Compound  Space group  System  Method  Remark  Volume [Å³ per atom]  observed
Ti2NbSn  Ama2, no. 40  -  PBEsol  -  17.6  -
CaCu2Zn2B  P4/mmm, no. 123  -  HISS  -  15.3  -
C5N4  R3c, no. 161  -  PBEsol+D3(BJ)  -  13.4  -
SrCu2Cd  R-3m, no. 166  -  PBEsol  -  22.0  -
VCrB2  Amm2, no. 38  at p = 5 GPa  PET-MAD-S 1.6 (machine-learned potential)  -  8.4  -
In2Ga4NP4As  P1, no. 1  -  GAM  -  21.5  -
GaAl2As3  P3m1  -2% biaxial strain in the (10-10) plane  GFN1-xTB (tight binding)  -  21.9  -
Na2MnSnS4  I-4  +3% biaxial strain in the (001) plane  PBEsol  doubtful: it relaxed to a cell whose proportions differ from the given one's by over 8%  24.3  -
Cu2GaIn3  P-4m2, no. 115  -  r2SCAN+rVV10  -  19.3  -
Sr2ZnO2Cl2  C2/m, no. 12  -  r2SCAN+D3(BJ)-ATM  -  20.1  -
c-BP  -  ε_[110] = +1%, uniaxial  LDA  -  11.6  unstrained BP (F-43m): volume = 11.77 Å³/atom (diffraction)
HfZrB4  P6/mmm, no. 191  -  HSE06  -  10.0  -
double perovskite NaLa2TaO6  -  (010)-plane biaxial strain: -2.4%  rev-vdW-DF2  -  13.5  -
Ba2PtO4  Cmmm  -  r2SCAN  -  19.5  -
TiZn5  P2/m, no. 10  -  r2SCAN  -  14.4  -
NbNi2Ga  Immm, no. 71  -  r2SCAN  -  13.1  -
InGaAlN3  Cm, no. 8  (010)-plane biaxial strain: +1.6%  r2SCAN  -  12.6  -
CdZrSeO6  P312, no. 149  -  LDA+U  -  11.9  -
Sc3Al2N5  R-3m, no. 166  (0001)-plane biaxial strain: +1%  r2SCAN-L  -  10.3  -
W2CoCu  Pmm2, no. 25  -  r2SCAN  -  13.2  -
Pb2MgSnS4  Pmm2, no. 25  -  r2SCAN  -  24.0  -
K2PdS2  Immm, no. 71  -  PBEsol  -  23.6  -
As2Se3  P-3m1, no. 164  at p = 2 GPa  r2SCAN+rVV10  -  22.4  As2Se3 (P21/c) at ambient pressure: volume = 25.62 Å³/atom (diffraction)
Au2SnBi2  P21/m  -  HISS  -  26.8  -
LaInSe2  R-3m, no. 166  -  PET-OMat-S (machine-learned potential)  -  32.2  -
RhPdZnAl  P4mm, no. 99  ε_[110] = +1.5%, uniaxial  rVV10  -  14.4  -
zinc-blende MnN  -  -  HSE06  -  9.4  -
orthorhombic NiGe  Pnma, no. 62  (001)-plane biaxial strain: -2%  WC  -  13.0  unstrained NiGe (Pnma): volume = 13.40 Å³/atom (diffraction)
Na2ScCl5  P4/mmm, no. 123  -  r2SCAN  -  29.4  -
Si3GeSn2  P3m1  -1.5% biaxial strain in the (0001) plane  HSE06  -  24.5  -
Cu2InGaSe4  I-4  +1% uniaxial strain along [110]  SevenNet-0 (machine-learned potential)  -  24.0  -
hexagonal close-packed Ba  -  -  r2SCAN  -  65.6  Ba (Im-3m): volume = 62.50 Å³/atom (5 K, diffraction)